First-principles data

Compound; Symmetry; Case; experiment; Theory; Remark; Result
AuAg2Sb; P3m1; -; -; DFT (PBEsol); without LO-TO splitting; highest zone-center phonon 164 cm-1
ε-TiH₂; I4/mmm, tetragonal; +3.38% shear deformation between [001] and [110]; -; PET-OMAD-S (machine-learned potential); -; lowest optical phonon at the zone centre (negative if imaginary) 1133 cm⁻¹
ordered Mg₀.₅Zn₀.₅O; P6̄m2, hexagonal; under biaxial strain of -1% in the (0001) plane; -; DFT (PBEsol); -; "energy relative to the unstrained cell 1.910 meV/atom; mean in-plane stress, positive in tension -2.604 GPa"
rock-salt BaS; Fm-3m; -1.5% biaxial strain in the (111) plane; -; GLLB-SC; -; hole mass (harmonic mean over directions) 0.678 m_e
L12 Ni₃Ge; Pm3̄m, cubic; -; -; DFT (PBEsol); doubtful: the average over energy may be far from the value at the Fermi level itself, and can even change the other way; "density of states within about 0.2 eV of the Fermi level 0.589 states/eV per atom; mean Fermi velocity 1.440 10⁵ m/s"
TiSiC₂; P4̄m2, tetragonal; -; -; DFT (LDA); -; bulk modulus 200 GPa
WSiC2; P-4m2; -; -; WC; -; "density of states within about 0.2 eV of the Fermi level 0.674 states/eV per atom; mean Fermi velocity 4.072 10⁵ m/s"
AlSb; F4̄3m, cubic; -; a = 6.136 Å (sphalerite, 298 K), density = 4.26 g/cm³ (cubic, 298 K); DFT (PBEsol); -; "lattice constant a 6.155 Å; density 4.236 g/cm³; mean distance to the nearest neighbour 2.665 Å; shortest distance from Al to its first shell of neighbours 2.665 Å; longest distance from Al to its first shell of neighbours 2.665 Å"
half-Heusler SnAuLu; -; -; -; DFT (PBEsol); without LO-TO splitting; highest zone-center phonon 143 cm-1
MoP; P6̄m2, hexagonal; under 8 GPa pressure; MoP (P-6m2) at ambient pressure: volume = 14.35 Å³/atom (diffraction); DFT (PBE); -; volume 14.0 Å³/atom
D022 Al₃Ti; -; -; -; EAM (force field); doubtful: it relaxed to a cell whose proportions differ from the given one's by over 8%; lowest optical phonon at the zone centre (negative if imaginary) 224.3 cm⁻¹
B2 AlRu; Pm3̄m, cubic; under 5 GPa pressure; -; DFT (r2SCAN); -; "density of states within about 0.2 eV of the Fermi level 0.735 states/eV per atom; mean Fermi velocity 5.950 10⁵ m/s; Drude plasma energy (mean over directions) 8.182 eV; resistivity times mean free path, ρλ (mean over directions) 5.460 10⁻¹⁶ Ω m²"
gamma-TiAl; P4/mmm; -; -; DFT (PBE); -; "density of states within about 0.2 eV of the Fermi level 0.906 states/eV per atom; mean Fermi velocity 3.684 10⁵ m/s"
ordered Na₀.₅Li₀.₅H; P4/mmm, tetragonal; -; -; DFT (PBEsol); -; "transverse speed of sound in a polycrystal 4.776 km/s; elastic Debye temperature 699.7 K"
ordered Cd₀.₅Zn₀.₅Se; R3m, rhombohedral; using the MgZnSe₂ cell parameters; -; DFT (PBE); without LO-TO splitting; highest zone-center phonon 217 cm-1
ordered Ga₀.₅Al₀.₅N; R3m, rhombohedral; -; -; DFT (PBEsol); -; lowest optical phonon at the zone centre (negative if imaginary) 175.8 cm⁻¹
Al₂GaPSb₂; Cm, monoclinic; -; -; DFT (r2SCAN); doubtful: it includes the strain energy of another functional's geometry; formation energy -0.35 eV/atom
β-AlCo; -; -; formation enthalpy = -26.4 kcal/mol (298 K); DFT (PBE); doubtful: it includes the strain energy of another functional's geometry; formation energy -0.56 eV/atom
NaCl-type NaBr; -; -; volume = 26.65 Å³/atom (305 K, diffraction); SCAN; -; volume 26.0 Å³/atom
Na2Te; Fm-3m; -; -; GW (G0W0 from PBE); -; calculated smallest direct gap 3.517 eV
3R-CaSi2; R-3m; at 1 GPa; CaSi2 (P-3m1) at ambient pressure: volume = 22.25 Å³/atom (diffraction); PET-MAD-S 1.6 (machine-learned potential); -; volume 22.1 Å³/atom
B2 AgMg; Pm3̄m, cubic; under biaxial strain of +1.5% in the (001) plane; unstrained AgMg (Pm-3m): volume = 17.64 Å³/atom (diffraction); EAM (force field); -; volume 19.7 Å³/atom
TlBiTe2; R-3m; -; -; DFT (PBEsol); -; volume 33.8 Å³/atom
ordered Ga₀.₅Al₀.₅P; P4̄m2, tetragonal; under biaxial strain of +3.6% in the (110) plane; -; DFT (r2SCAN); -; volume 21.1 Å³/atom
rock salt TiC; Fm3̄m, cubic; -; -; DFT (PBEsol); -; "density of states within about 0.2 eV of the Fermi level 0.150 states/eV per atom; Drude plasma energy (mean over directions) 3.598 eV; resistivity times mean free path, ρλ (mean over directions) 23.34 10⁻¹⁶ Ω m²; mean Fermi velocity 5.642 10⁵ m/s"
zinc-blende AlP; F-43m; +2% biaxial strain in the (001) plane, other dimensions held; -; DFT (PBEsol); -; "mean distance to the nearest neighbour 2.401 Å; shortest distance from P to its first shell of neighbours 2.401 Å; longest distance from P to its first shell of neighbours 2.401 Å"
ZnPb₂STe₂; P3̄m1, trigonal; using the Pb₂SnSTe₂ cell parameters; -; DFT (PBEsol); -; calculated band gap 0.00 eV
hexagonal diamond Si; P63/mmc; -; "Si (Fd-3m): longitudinal speed of sound = 8.4 km/s (298 K); Si (diamond type, Fd-3m): Debye temperature = 625 K; Si (diamond, Fd-3m): transverse speed of sound = 5845 m/s (298 K)"; DFT (PBEsol); -; "longitudinal speed of sound in a polycrystal 8.641 km/s; transverse speed of sound in a polycrystal 5.076 km/s; elastic Debye temperature 616.9 K"
Cu₂LiSi; Fm3̄m, cubic; -; -; DFT (PBEsol); without LO-TO splitting; highest zone-center phonon 447 cm-1
L12 Rh₃Ti; -; -; volume = 13.96 Å³/atom (diffraction); SCAN; -; volume 13.7 Å³/atom
Pb₃NBi; Pm3̄m, cubic; -; -; DFT (PBEsol); doubtful; density of states within about 0.2 eV of the Fermi level 0.476 states/eV per atom
fcc Ag; -; -; -; DFT (PBE); doubtful; density of states within about 0.2 eV of the Fermi level 0.275 states/eV per atom